First-principles data

Task: estimate the DFT-LDA result for a (110)-oriented surface of MgNi2Al (Fm-3m) (film 10.3 angstroms in thickness).
Answer: workfunction 4.18 eV

Task: estimate the DFT (PBEsol) result for Cd substituting for Pd (Cd_Pd) (13-fold site) in Pd6Al5 (C2/m) (1 in every 18 substituted) (remark: doubtful: a label or description may not fit the structure that was computed).
Answer: DOS near EF (about ±0.4 eV) 0.387 states/eV per atom

Task: estimate the r2SCAN meta-GGA result for Nb2V3Ru3 (Cmmm) (remark: doubtful).
Answer: excess enthalpy over a mechanical mixture of Cmmm V5Ru3 and Cmmm Nb5Ru3 44.64 meV/atom

Task: estimate the r2SCAN meta-GGA result for Sn substituting for Pd (Sn_Pd) in Pd2In3 (P-3m1) (with 16.7% tin).
Answer: unit-cell edge length a 4.684 Å, lattice parameter c 5.607 Å, average distance from the dopant site to its 11 nearest neighbors 3.048 Å and volume change per atom 6.683 %

Task: estimate the SCAN+rVV10 result for MgAs2P2 (P2_1/c).
Answer: median energy of optical excitations 4.354 eV

Task: estimate the DFT-LDA result for FeAuSb4 (P2_1/c).
Answer: DOS near EF (about ±0.4 eV) 0.617 states/eV per atom

Task: estimate the HSE06@PBE result for a 2D form of 2H-tungsten disulphide (P6_3/mmc) (layer count 3).
Answer: CBM depth below vacuum 3.63 eV
Measurements on WS2 (R3m) find an electron affinity of 3.62 eV (film, 1 layer, inverse photoemission with UPS).

Task: estimate the GAM result for La4P3F (Cmmm).
Answer: DOS near EF (about ±0.4 eV) 0.899 states/eV per atom

Task: estimate the r2SCAN meta-GGA result for a neutral missing Rh atom (v_Rh) in LaRh2CoB (P4/mmm) (30-site supercell).
Answer: DOS near EF (about ±0.4 eV) 0.424 states/eV per atom, degree of spin polarisation around EF -48.80 %, total magnetic moment per cell 4.855 μ_B and largest local magnetic moment (spin contribution) 1.195 μ_B

Q: What does TASK give for a neutral B interstitial in ScPtGa (P-6m2) (36-atom cell) (remark: doubtful: the cells may differ in a second way, such as a distortion that only some of them made, so their differences needn't come from the stated change)?
A: The DOS near EF (about ±0.4 eV) is 0.397 states/eV per atom.

Q: What does DFT (PBEsol) give for YNi2Ga (R-3m)?
A: The ΔHf is -0.55 eV/atom.

Q: What does optPBE-vdW give for In2Sb3GaTe9 (Cm)?
A: The calculated band gap Eg is 0.00 eV.

Q: What does PET-OMAD-S (machine-learned potential) give for a (110)-oriented surface of Sc4Zr (I4/m) (film 10.1 angstroms in thickness)?
A: The surface energy per unit area is 1.34 J/m².

Task: estimate the v2-sregTM result for a (11-20)-oriented surface of CsBr3 (cesium tribromide) (R-3m) (film 16.0 angstroms in thickness).
Answer: CBM depth below vacuum 4.23 eV

Task: estimate the DFT (PBEsol) result for a (001)-oriented surface of FeCo3Ge (Cmcm) (film 5.9 angstroms in thickness).
Answer: DOS near EF (about ±0.2 eV) 0.997 states/eV per atom, degree of spin polarisation around EF -45.61 % and largest local magnetic moment (spin contribution) 2.863 μ_B

Q: What does DFT (PBEsol) give for Cu2ZrF8 (I422)?
A: The K0 is 47 GPa.